Computed values

At the PBE level, Hg3SeTe2 (P3m1) shows a volume of 34.8 Å³/atom. At the MACE-MPA-0 (machine-learned potential) level, B2 PdCu (Pm-3m) shows a volume of 13.8 Å³/atom. Measurements on it find a volume of 13.34 Å³/atom (diffraction). According to optB88-vdW, NaLiAl2O4 (C2221) has a volume of 11.9 Å³/atom. According to PET-OMat-S (machine-learned potential), Cd2ZnSSe2 (Imm2) has a volume of 26.3 Å³/atom. According to PBE, CrPdO2 (C2/m) (+1.5% uniaxial strain along [010]) has a volume of 11.5 Å³/atom. At the PBE level, Li7AgO4 (R-3m) shows a volume of 12.8 Å³/atom. According to PBEsol, CdHgSTe (P3m1) (+0.8% biaxial strain in the (0001) plane) has a volume of 30.0 Å³/atom. At the PBEsol level, FeB2 (Pnma) (-1% biaxial strain in the (010) plane) shows a volume of 6.9 Å³/atom. Experiment gives unstrained FeB2 (P6/mmm) a volume of 8.12 Å³/atom (diffraction). According to PBE, Ga2Co15Tb2C3 (R-3m) has a volume of 11.9 Å³/atom. At the PET-OMat-S (machine-learned potential) level, Ga3AlP2As2 (Pmm2) (+2% uniaxial strain along [001]) shows a volume of 22.4 Å³/atom. According to PBEsol, ordered Mg0.5Cd0.5In2O4 (F-43m) (-2% uniaxial strain along [110]) has a volume of 13.3 Å³/atom. According to PET-OMAD-S (machine-learned potential), Al2Ga (I4/mmm) (at 7.5 GPa) has a volume of 15.2 Å³/atom. At the PBE level, Cd2MgSe3 (P63mc) shows a volume of 28.9 Å³/atom. At the PBE+U level, Gd3In4Si (I4/mcm) shows a volume of 25.6 Å³/atom. According to PBE, PbCsF3 (Amm2) has a volume of 23.2 Å³/atom. When PbCsF3 (Pm-3m) is measured, the volume is 22.12 Å³/atom (diffraction). At the r²SCAN level, Ta2Mo2Ge3Si5 (Amm2) shows a volume of 14.6 Å³/atom. According to SevenNet-l3i5 (machine-learned potential), TiCrCN (R3m) (-1% biaxial strain in the (0001) plane) has a volume of 9.3 Å³/atom. At the CHGNet 0.3.0 (machine-learned potential) level, GeWO5 (I4mm) shows a volume of 16.6 Å³/atom. According to PBE, ordered ZnSn0.5Ge0.5O3 (R3) has a volume of 10.8 Å³/atom. At the r²SCAN level, Pb2Pd2Yb (I4/mmm) (at 1.5 GPa) shows a volume of 24.3 Å³/atom. According to r²SCAN, PdAuInSb (F-43m) has a volume of 20.4 Å³/atom. According to rVV10, Sc2Ge2Te5 (P-3m1) has a volume of 29.8 Å³/atom. At the MACE-MPA-0 (machine-learned potential) level, GaSbN2 (P3m1) shows a volume of 17.3 Å³/atom. At the r2SCAN+D3(BJ) level, CuAu-ordered Ga2AsSb (P-4m2) shows a volume of 25.4 Å³/atom. At the PBE+U level, Nb2MnInO8 (C2/c) shows a volume of 12.0 Å³/atom. According to r²SCAN, CsCl-type ThSb has a volume of 28.9 Å³/atom. Experiment gives ThSb (Fm-3m) a volume of 31.52 Å³/atom (diffraction). According to PET-OMAD-S (machine-learned potential), Cs-I has a volume of 109.1 Å³/atom. When Cs (Im-3m) is measured, the volume is 111.66 Å³/atom (78 K, diffraction). According to MACE-MPA-0 (machine-learned potential), Al3PAs2 (I-4m2) has a volume of 22.4 Å³/atom. According to PET-OMat-S (machine-learned potential), Fe6PtNi (P4/mmm) (-1.5% uniaxial strain along [110]) (remark: doubtful: it relaxed to a cell whose proportions differ from the given one's by over 8%) has a volume of 12.2 Å³/atom. At the PBEsol level, Ta2Pb3O8 (C2) shows a volume of 14.9 Å³/atom. According to PBE, hexagonal NiFeGe (+2.4% biaxial strain in the (11-20) plane) has a volume of 12.5 Å³/atom. At the r²SCAN level, ordered Ga0.5Al0.5P (P3m1) (P3m1 order with 25% unlike pairs) shows a volume of 20.6 Å³/atom.